hexagonal CoGa2Al6 (#189) was studied in r²SCAN, where its V/N equals 15.6 Å³/atom.
Within r²SCAN, the (01-15) face of rhombohedral Ba2MnB6O12 (#148) is found to have a H adsorption energy at an anion site of 1.76 eV.
tetragonal Nd4AsS3 (#139) was studied in r2SCAN+rVV10, where its equilibrium crystal shape (ECS) elongation equals 1, its flatness of the equilibrium crystal habit equals 1.01, its weighted surface energy of the Wulff shape equals 0.83 J/m², its formation energy of a 5 nm nanoparticle equals -2.037 eV per atom and its proportion of the equilibrium crystal habit covered by {001} faces equals 33.4 %.
Within r²SCAN, the (10-11) surface of LaGa2 (P6/mmm) is found to have an electron work function of 3.63 eV.
orthorhombic BaAu2SnS4 (#20) was studied in r2SCAN+rVV10, where its formation energy from the elements equals -0.89 eV per atom.
Within r2SCAN+rVV10, the (01-12) face of rhombohedral ZnSnF6 (#148) is found to have a depth of the conduction band minimum below the vacuum level in semilocal DFT of 5.90 eV and a depth of the valence band maximum below the vacuum level in semilocal DFT of 10.51 eV.
monoclinic Ga2Te5 (#12) was studied in r²SCAN, where its V/N equals 35.1 Å³/atom.
Within r²SCAN, tetragonal La8Ge5S (#82) is found to have a formation energy from the elements of -1.12 eV per atom.
The (011) surface of PbGa2O5 (Cmcm) was studied in r²SCAN, where its E_surf equals 0.91 J/m².
tetragonal YThMn4Ge4 (#123) was studied in r²SCAN, where its maximum atomic magnetic moment μ_max equals 3.55 Bohr magnetons, its net magnetization equals 0.00 T, its absolute DOS spin polarization at E_F equals 0.00 % and its FM stabilisation energy against the most favourable competing order equals -95 meV per magnetic atom.
Within r²SCAN, hexagonal PrAuGe (#186) is found to have an elastic shear modulus of 44 GPa and an elastic modulus of 114 GPa.
chalcopyrite BeSnAs2 (I-42d) was studied in HSE06+D3, where its calculated minimum direct energy gap equals 1.42 eV, its calculated E_g^SOC equals 1.14 eV, its crystallographic density D_x equals 5.45 g/cm^3 and its ΔE vs. competing phases equals -72 meV per atom.
Within HSE06, monoclinic Cu2CdGeSe3S (#8) is found to have a calculated minimum direct energy gap of 1.02 eV.
The (010) face of triclinic Bi24PdSb7S48 (#1) was studied in r2SCAN+rVV10, where its E_surf equals 0.32 J/m².
In experiments on Nd2Si2O7 (P212121), the volume is 13.84 Å³/atom (diffraction). Nd2Si2O7 (Fd-3m) was studied in r²SCAN, where its V/N equals 11.0 Å³/atom.
Within r²SCAN, BaZr(BO3)2 (R-3) is found to have a magnetic moment of 0.00 μB per atom.
Within r²SCAN, the (010) face of M-type GdTaO4 (#15) is found to have a depth of the conduction band minimum below the vacuum level in semilocal DFT of 3.10 eV and a depth of the valence band maximum below the vacuum level in semilocal DFT of 7.70 eV.
Ba2AgInO4 (P4/mmm) (start: HSE06) was studied in GW (G0W0 from HSE06), where its calculated band gap equals 3.37 eV.
Within r2SCAN+rVV10, cubic ScTaRu2 (#225) is found to have a formation energy from the elements of -0.68 eV per atom.
Within PBEsol, cubic Y4Ge3 (#220) is found to have an elastic shear modulus of 46 GPa and an elastic modulus of 114 GPa.
The (010) surface of Pd13B2 (P-1) was studied in r²SCAN, where its E_surf equals 1.73 J/m².
A N substitutional on Te in monoclinic BiSb7Te12 (#12) was studied in the study of a defect (r2SCAN+rVV10, against HSE06's band edges), where its formation energy of the defect with the Fermi level at mid-gap, under growth conditions that favour it equals 2.61 eV.
Within r²SCAN, cubic MgHfF6 (#225) is found to have a V/N of 15.7 Å³/atom.
Interstitial P in tetragonal Sc3Ru2Zn (#123) was studied in r²SCAN, where its E_b of one added P atom equals -0.27 eV, its partial atomic volume of a single added P atom equals 22.4 Å^3 and its total magnetic moment of the cell with one extra P atom relative to the pristine cell equals 0.00 Bohr magnetons.
Within r2SCAN, with faces that a learned potential relaxed and DFT didn't, tetragonal ScNb2Al4 (#139) is found to have a nanoparticle formation energy ΔE_f at a size of 5 nm, using slab models relaxed only with a machine-learned interatomic potential of -0.152 eV per atom.
Within r²SCAN, VCu63 (Fm-3m) is found to have a magnetic moment of 0.05 μB per atom.
trigonal CaTiTeO6 (#149) was studied in G0W0 from r2SCAN, where its onset energy of fast electron-initiated impact ionization (G0W0) equals 9.7 eV, its fast impact ionisation onset E_onset for holes (G₀W₀) equals 8.6 eV, its electron lifetime τ(E_c + 15 eV) from G_0W_0 equals 1.81 fs and its calculated G₀W₀ QP energy gap taken as input to the ionization rates equals 5.11 eV.
Within r²SCAN, orthorhombic Ta3ZnN (#63) is found to have a B_0 of 244 GPa.
Within r²SCAN, Bi8CuAl7(BO3)16 (P1) is found to have a crystallographic density D_x of 4.45 g/cm^3, a ΔE vs. competing phases of 43 meV per atom and an E_coh of 5.89 eV per atom.
triclinic Ba7SnW8N24 (#1) was studied in HSE06, where its calculated E_g^SOC equals 2.15 eV, its crystallographic density D_x equals 7.11 g/cm^3 and its ΔE vs. competing phases equals 100 meV per atom.
A Mg substitutional on Y in cubic pyrochlore Y2Ge2O7 was studied in r2SCAN, against HSE06's band edges, where its acceptor ionization energy equals 1.22 eV and its ionization energy of the deepest defect level, measured from the nearer band edge equals 1.22 eV.
Within RPA, on RPBE's structures, the (001) face of tetragonal TmZr2Pd9 (#123) is found to have a hydrogen adsorption energy in the random phase approximation of -0.55 eV, a CO adsorption energy E_ads calculated within the random-phase approximation (RPA) of -1.01 eV and an E_ads(H) − E_ads(CO) (RPA) of 0.46 eV.